{"compound": "BaAu2SnTe2Se2", "space_group": "C2", "method": "PBEsol", "remark": "doubtful: it relaxed to a cell whose proportions differ from the given one's by over 8%", "bulk modulus [GPa]": 27}
{"compound": "hexagonal VSi2", "experiment": "formation enthalpy = -112 kJ/mol (give or take 0.021, by high-temperature calorimetry)", "method": "LDA", "remark": "doubtful: it includes the strain energy of another functional's geometry", "ΔE_f [eV atom⁻¹]": -0.57}
{"compound": "Al1 Ba2 O6 Ru1", "space_group": "Fm-3m, #225", "method": "HSE12", "remark": "not the ground state", "lowest Γ-point phonon frequency excluding acoustic modes (imaginary reported as negative) [1/cm]": 144.1}
{"compound": "Al1 In1 O3", "space_group": "R3m, #160", "system": "at 6 GPa", "method": "r²SCAN", "relative volume change [%]": -2.693}
{"compound": "P1 Rb1 Zn1", "space_group": "P4/nmm, #129", "method": "HSE06", "calculated direct gap E_g,dir [eV]": 0.866}
{"compound": "MnAl", "space_group": "P4/mmm", "method": "PBEsol+DMFT", "largest paramagnetic-state d-shell local moment at long times [Bohr magnetons]": 1.959, "max. d-shell μ_inst [Bohr magnetons]": 2.563}
{"compound": "Au1 Ca2 P2 Pd1", "space_group": "P-6m2, #187", "method": "HSE06", "remark": "doubtful: it includes the strain energy of another functional's geometry", "ΔE_f [eV atom⁻¹]": -1.05}
{"compound": "BaScPt2Zn", "space_group": "I-4m2", "method": "HSE06", "ΔE_f [eV atom⁻¹]": -0.92}
{"compound": "Ga5N2As3", "space_group": "Imm2", "system": "on the lattice of Ga5N2P3", "method": "PBEsol", "calculated band gap E_g [eV]": 0.00}
{"compound": "Ge1 Hf1 O4", "space_group": "Cmmm, #65", "system": "+3% biaxial strain in the (001) plane, other dimensions held", "method": "PBEsol", "remark": "without LO-TO splitting", "highest phonon wavenumber at q = 0 (without LO–TO splitting) [1/cm]": 725}
{"compound": "Cs1 Na2 Sb1 Se4", "space_group": "I-42m, #121", "method": "LDA", "calculated band gap E_g [eV]": 1.55}
{"compound": "La1 Pd2 Sc1", "space_group": "P4/mmm, #123", "method": "MACE-MPA-0 (machine-learned potential)", "lowest Γ-point phonon frequency excluding acoustic modes (imaginary reported as negative) [1/cm]": 56.61}
{"compound": "Mg1 Na2 Sn1 Te4", "space_group": "I-4, #82", "method": "PBEsol", "C44 [GPa]": 7.43}
{"compound": "F6 Fe1 V1", "space_group": "R-3, #148", "system": "-2% biaxial strain in the (0001) plane", "method": "PBEsol", "cell volume per atom [Å^3/atom]": 13.2}
{"compound": "Cd1 O6 Se1 Ti1", "space_group": "P312, #149", "method": "evGW0@r2SCAN", "calculated band gap E_g [eV]": 3.76}
{"compound": "Ag2 Ge2 La1 Sr1", "space_group": "P-3m1, #164", "method": "PBEsol", "DOS near E_F (about ±0.2 eV) [states/eV per atom]": 0.652, "polycrystalline shear modulus in the Voigt-Reuss-Hill approximation [GPa]": 29.69, "VRH-averaged elastic modulus E [GPa]": 76.36, "C11 [GPa]": 125.1, "C12 [GPa]": 39.62, "C13 [GPa]": 47.27}
{"compound": "Mo1 Ni1 Pt1 V1", "space_group": "Pmmm, #47", "method": "r²SCAN", "DOS near E_F (about ±0.2 eV) [states/eV per atom]": 0.874, "⟨v_F⟩ [10⁵ m/s]": 3.208, "orientationally averaged unscreened plasma frequency [eV]": 5.349, "orientationally averaged ρλ figure of merit [10⁻¹⁶ Ω m²]": 8.487}
{"compound": "In4 Te3", "space_group": "R-3m, #166", "system": "on the lattice of Bi4Te3", "experiment": "unstrained In4 Te3 (In4Se3 type, orthorhombic, Pnnm): band gap = 0.48 eV (direct)", "method": "HSEsol", "calculated band gap E_g [eV]": 0.00}
{"compound": "Ag1 Pd3 Ta6", "space_group": "Amm2, #38", "method": "PET-OMAD-S (machine-learned potential)", "polycrystalline shear modulus in the Voigt-Reuss-Hill approximation [GPa]": 54.97, "VRH-averaged elastic modulus E [GPa]": 150.5, "ν (Hill average)": 0.369, "longitudinal wave velocity of the polycrystalline aggregate [km s⁻¹]": 4.184, "shear sound speed (polycrystalline) [km s⁻¹]": 1.905, "Debye temperature from elastic constants [K]": 250.7}
{"compound": "PbGe5", "space_group": "P-4m2", "method": "HSE06", "calculated band gap E_g [eV]": 0.00}
{"compound": "Nb4AsP3", "space_group": "C2", "method": "r²SCAN", "ρ_calc [g/cm3]": 6.856, "average nearest-neighbor distance [angstrom]": 2.545, "unit-cell edge length a [angstrom]": 4.763, "length of lattice vector b [angstrom]": 11.52, "c [angstrom]": 4.763, "lattice angle β of the conventional cell [degrees]": 90.39}
{"compound": "Al1 Ge1 P1 S1", "space_group": "P3m1, #156", "method": "PBEsol", "calculated band gap E_g [eV]": 0.96}
{"compound": "Ca1 Li1 Ni2 Zn2", "space_group": "P-3m1, #164", "method": "HSE03", "bulk modulus [GPa]": 58}
{"compound": "Ba3 O4 Pt1", "space_group": "I4/mmm, #139", "method": "r²SCAN", "unit-cell edge length a [angstrom]": 6.400, "c [angstrom]": 7.114, "ρ_calc [g/cm3]": 7.650, "average nearest-neighbor distance [angstrom]": 2.309}